{"compound": "TiVPtSe6", "space_group": "Cm", "system": "free-standing 2D crystal, 2 monolayers", "method": "rVV10", "net spin moment [μB/atom]": 0.1}
{"compound": "kotulskite (palladium monotelluride)", "method": "PBEsol", "N(E) within ~0.2 eV of EF [states/eV per atom]": 0.494, "⟨vF⟩ [10⁵ m/s]": 6.048}
{"compound": "BaMg2Ga6", "space_group": "Immm", "system": "(100) surface, 4.3 Å film", "method": "PBEsol", "workfunction [eV]": 3.3}
{"compound": "NbWIr6", "space_group": "P-6m2", "system": "neutral Ir vacancy (V(Ir)) (site 1 of 2), 24-atom cell, μi = μi(pure element)", "method": "PBEsol", "E_f [eV]": 3.0}
{"compound": "Au5Cu3", "space_group": "P4/mmm", "method": "PBEsol", "remark": "without LO-TO splitting", "top zone-centre optical mode [cm^-1]": 202}
{"compound": "Ca2Pd3AuSi4", "space_group": "P-4m2", "system": "neutral Ca vacancy (V(Ca)), 40-atom cell, μi = μi(pure element)", "method": "WC", "remark": "doubtful: it includes the strain energy of another functional's geometry", "E_f [eV]": 4.1}
{"compound": "titanium(IV) oxide-II", "space_group": "Pbcn", "method": "r²SCAN", "volume [A^3/atom]": 10, "observed": "TiO2 (P42/mnm): volume = 10.38 Å³/atom (diffraction)"}
{"compound": "cubic perovskite strontium nickelate", "system": "substitutional Zn impurity at the Ni site (Zn(Ni)), on 1 of 8 sublattice sites", "method": "PBEsol", "remark": "doubtful", "N(E) within ~0.4 eV of EF [states/eV per atom]": 1.024, "spin polarisation of the electronic states near the Fermi level [%]": -38.24, "total spin moment ms of the cell [Bohr magnetons]": 6.743, "largest atomic spin magnetic moment [Bohr magnetons]": 0.358}
{"compound": "InTeS", "space_group": "P21/c", "method": "PBEsol", "volume [A^3/atom]": 27}
{"compound": "LaPdSi", "space_group": "P213", "system": "substitutional Ba impurity at the La site (Ba(La)), 25% Ba-doped", "method": "optB88-vdW", "remark": "doubtful: the average over energy may be far from the value at the Fermi level itself, and can even change the other way", "N(E) within ~0.4 eV of EF [states/eV per atom]": 0.570}
{"compound": "MgAg2InF7", "space_group": "Imma", "system": "substitutional Cd impurity at the In site (Cd(In)), on 1 of 4 sublattice sites", "method": "PET-OMat-S (machine-learned potential)", "substitutional energy [eV]": 2.1}
{"compound": "FrKAg2Te2", "space_group": "P-3m1", "system": "Cl substituting for Te, 1 in 8", "method": "HSE06", "calculated largest eigenvalue gap in the neighborhood of the Fermi level [eV]": 0.630, "calculated energy separation between the highest filled and lowest empty states [eV]": 0.000}
{"compound": "Y2ZnSn", "space_group": "P21/m", "system": "(010) surface, slab thickness = 8.4 Å", "method": "BEEF-vdW", "workfunction [eV]": 3.5}
{"compound": "Zr8Cu2GaPd", "space_group": "P422", "method": "AM05", "remark": "doubtful: it includes the strain energy of another functional's geometry", "enthalpy of mixing ΔH_mix from the I422 end members Zr4CuGa and Zr4CuPd [meV per atom]": 16.18}
{"compound": "Sn2GeS2Se4", "system": "free-standing 2D crystal", "method": "HSE06", "calculated energy band gap [eV]": 1.2}
{"compound": "SrPtGa6", "space_group": "P4/mmm", "system": "neutral Ga-on-Pt antisite defect (Ga(Pt)), 32-atom cell, μi = μi(pure element)", "method": "r²SCAN", "remark": "doubtful", "E_f [eV]": 2.0}
{"compound": "Y4SiPTe2", "space_group": "P2/m", "system": "substitutional Sn impurity at the Si site (Sn(Si)), on 1 of 4 sublattice sites", "method": "HSE06", "substitutional energy [eV]": 0.5}
{"compound": "Na5InS4", "space_group": "P21/m", "method": "r2SCAN+D3(BJ)", "volume [A^3/atom]": 22}
{"compound": "PtPd3Sb", "space_group": "C2/m", "system": "substitutional Ag impurity at the Pd site (Ag(Pd)) (next to 6 Pd, 1 Pt and 5 Sb), on 1 of 18 sublattice sites", "method": "PBEsol", "lattice parameter a [Å]": 8.797, "b [Å]": 4.013, "cell length c [Å]": 9.050, "mean dopant–neighbour distance over the 12 closest atoms [Å]": 2.900, "atomic volume change ΔΩ/Ω0 [%]": 0.526}
{"compound": "Zr2TiSn", "space_group": "P4/mmm", "system": "substitutional Hf impurity at the Zr site (Hf(Zr)), on 1 of 16 sublattice sites", "method": "PBEsol", "N(E) within ~0.4 eV of EF [states/eV per atom]": 1.227}
{"compound": "SnGe11", "space_group": "Pm", "system": "neutral Ge vacancy (V(Ge)) (site 5 of 11), 24-site supercell, μ_Sn at the Sn-rich limit", "method": "SCAN", "remark": "doubtful: it includes the strain energy of another functional's geometry", "E_f [eV]": 2.7}
{"compound": "ScMnFe4", "space_group": "F-43m", "system": "substitutional Mo impurity at the Fe site (Mo(Fe)), 6.25% Mo-doped", "method": "r2SCAN+rVV10", "remark": "doubtful", "N(E) within ~0.4 eV of EF [states/eV per atom]": 0.915, "spin polarisation of the electronic states near the Fermi level [%]": -44.37, "total spin moment ms of the cell [Bohr magnetons]": 45.39, "largest atomic spin magnetic moment [Bohr magnetons]": 3.768}
{"compound": "In2Sn7", "space_group": "P-31m", "system": "(10-11) surface, slab thickness = 8.5 Å", "method": "MVS", "workfunction [eV]": 4.0}
{"compound": "LuIr3B2", "space_group": "P6/mmm", "system": "neutral Lu vacancy (V(Lu)), 36-site supercell", "method": "r²SCAN", "N(E) within ~0.4 eV of EF [states/eV per atom]": 0.339}
{"compound": "ZrTaNi4Si4", "space_group": "Cmmm", "method": "PBEsol", "volume [A^3/atom]": 13}
{"compound": "PbBiPO5", "space_group": "P-1", "method": "PBEsol", "calculated energy band gap [eV]": 3.3}
{"compound": "ZrNi8Zn3", "space_group": "P3m1", "system": "substitutional Cd impurity at the Zn site (Cd(Zn)) (next to 12 Ni, 1 Zn and 3 Zr), on 1 of 9 sublattice sites", "method": "PET-MAD-S 1.6 (machine-learned potential)", "substitutional energy [eV]": 0.3}
{"compound": "AuAlSeS", "space_group": "Cm", "method": "SG4", "bulk modulus B [GPa]": 77}
{"compound": "In4GaAs3Sb2", "space_group": "Cm", "system": "neutral In vacancy (V(In)) (site 2 of 4), 30-site supercell", "method": "r²SCAN", "calculated energy separation between the highest filled and lowest empty states [eV]": 0.000}
{"compound": "RhGaSe3", "space_group": "P21/m", "method": "rVV10", "hole eff. mass (directional harmonic avg.) [m_0]": 0.698, "VRH shear modulus G [GPa]": 14.97, "VRH Young's modulus [GPa]": 38.39, "Poisson's ratio νH in the Hill approximation": 0.282}
{"compound": "Ir3Ga2Al", "space_group": "P4/mmm", "system": "(110) surface, slab thickness = 8.5 Å", "method": "HSEsol", "remark": "doubtful: it includes the strain energy of another functional's geometry", "surface energy σ [J m-2]": 1.9}
{"compound": "PtSeTe", "space_group": "P21/m", "system": "(010) surface, slab thickness = 9.8 Å", "method": "AM05", "workfunction [eV]": 4.9}